{"compound": "SrZnGaSi5As2", "space_group": "P-3m1", "method": "DFT (r2SCAN)", "cell volume per atom [Å^3/atom]": 22}
{"compound": "SnPTe3", "space_group": "R-3", "method": "HSE06+D3", "cell volume per atom [Å^3/atom]": 31}
{"compound": "monoclinic Mn4O15Sr7", "space_group": "P21/c", "method": "r²SCAN+U", "cell volume per atom [Å^3/atom]": 13}
{"compound": "tetragonal In8PbSn2", "space_group": "I4/mmm", "method": "DFT (r2SCAN)", "cell volume per atom [Å^3/atom]": 27}
{"compound": "hexagonal CdMg", "space_group": "P-6m2", "system": "ISPIN = 1", "method": "DFT (r2SCAN)", "cell volume per atom [Å^3/atom]": 21, "observed": "CdMg (Pmma): volume 21.31 Å³/atom (diffraction)"}
{"compound": "trigonal Ag2B8Hf4Sc", "space_group": "P3m1", "method": "DFT (r2SCAN)", "cell volume per atom [Å^3/atom]": 12}
{"compound": "CaIn4Te3", "space_group": "I4/mcm", "method": "HSEsol", "cell volume per atom [Å^3/atom]": 29}
{"compound": "orthorhombic B16Co5", "space_group": "Pmma", "method": "DFT (r2SCAN)", "cell volume per atom [Å^3/atom]": 7}
{"compound": "rhombohedral Cd2STe", "space_group": "R3m", "method": "DFT (r2SCAN)", "cell volume per atom [Å^3/atom]": 30}
{"compound": "Sc4Pt3Au", "space_group": "Im-3m", "method": "DFT (r2SCAN)", "cell volume per atom [Å^3/atom]": 18}
{"compound": "rhombohedral MoOs3Si4", "space_group": "R3", "method": "DFT (r2SCAN)", "cell volume per atom [Å^3/atom]": 14}
{"compound": "trigonal Hf3Se4Te2", "space_group": "P31m", "method": "r²SCAN+rVV10", "cell volume per atom [Å^3/atom]": 27}